Simulation summary

[r2SCAN+rVV10] Cs3LiAg2Te3 (P3m1) (remark: without LO-TO splitting): highest optical phonon frequency at Γ = 311 cm^-1
[r2SCAN+rVV10] Hf2TeI2 (R-3m): net magnetic moment μ = 0.00 μB per atom
[PBEsol] Zr6CuBi2 (P-62m, hexagonal): density = 8.73 g/cm^3, density of states at the Fermi energy = 0.88 per eV per atom
[r2SCAN+rVV10] In9Ta4F24 (P-1), wavelength: 633, thickness: 10: reflectance difference between polarizations at 633 nm = 23 points
[r²SCAN] HfTa10O25 (P-4m2): enthalpy of formation = -3.01 eV per atom
[r2SCAN+rVV10] Tl3(CO3)F (R3m, rhombohedral): net magnetic moment μ = 0.00 μB per atom
[r²SCAN] CuMgAuO4 (Imma, orthorhombic): net magnetic moment μ = 0.00 μB per atom
[r²SCAN] Sb2AsF9 (Ama2, orthorhombic): enthalpy of formation = -2.40 eV per atom
[a calculation of effective masses (r2SCAN on HSE06+D3's structure, without spin-orbit coupling)] CsAgCl2 (Cmcm): effective hole mass m_h* along the direction of smallest mass = 0.55 m₀, largest principal effective mass of holes = 27.06 m₀, splitting between the top two valence bands at the VBM = 0.00 eV, minimum energy separation to the next conduction band for states near the CBM = 1.11 eV, smallest energy separation to the next band among states near the valence band maximum = 0.00 eV
[r²SCAN] Ba2AlSbO6 (Fm-3m, cubic): atomic volume = 12.7 A^3/atom
[PBEsol] Y2PoS (R-3m, rhombohedral): atomic volume = 25.1 A^3/atom
[r²SCAN] CaCu2Si2 (I4/mmm, tetragonal): r2SCAN electron-phonon resistivity at 300 K in the lowest-resistivity direction = 6.87 μΩ-cm, resistivity ratio of the least conductive to the most conductive direction at the r2SCAN level = 1.41, phonon contribution to the resistivity at 77 K (Ziman formula, r2SCAN meta-GGA) = 1.03 μΩ-cm, temperature coefficient of the phonon-limited resistivity at 300 K in r2SCAN = 0.39 % per K, r2SCAN Drude scattering time τ at 300 K = 16.2 fs, intraband plasma energy at the r2SCAN level = 5.95 eV
[r²SCAN] TaNi2Pt (I4/mmm, tetragonal): net magnetic moment μ = 0.00 μB per atom
[r²SCAN] Si2ON2 (Cmc2_1, orthorhombic): enthalpy of formation = -1.83 eV per atom [measured: formation enthalpy = -888 kJ/mol (powder, 298.15 K, Knudsen-cell mass spectrometry)]
[HSE06+D3] Ba6Sb3Te2F11 (P3m1, trigonal): atomic volume = 22.6 A^3/atom
[r²SCAN] KTaH3 (Pm-3m): enthalpy of formation = 0.13 eV per atom